Computed values

Formula; Symmetry; Theory; Energy of formation [eV/atom]; measured
DyWB₄; Pbam; hybrid DFT (HSE06); -0.65; -
SrLa7Y24O48; P-1; hybrid DFT (HSE06); -3.59; -
Ta₃Ge₂; P4/mbm; DFT-PBEsol; -0.35; -
M-fergusonite DyTaO₄; -; DFT (r2SCAN); -3.58; -
MgAu2Ga; P63/mmc; r2SCAN+rVV10; -0.42; -
Hg₂Cd₂ZnTe₅; Cm; r2SCAN+rVV10; -0.37; -
ZrTi₃In₂N₂; P3m1; DFT (r2SCAN); -1.19; -
TlSrCl₃; Pnma; r2SCAN+rVV10; -2.20; -
Nb₆InBi; Pm-3; DFT (r2SCAN); -0.04; -
PbCu8Si3S12; P1; B3LYP; -0.51; -
β-brass (CuZn); Pm-3m; r2SCAN+rVV10; -0.11; formation enthalpy = -23.9 kJ/mol
Ni₄Cu₅; I4/mmm; DFT (r2SCAN); 0.04; -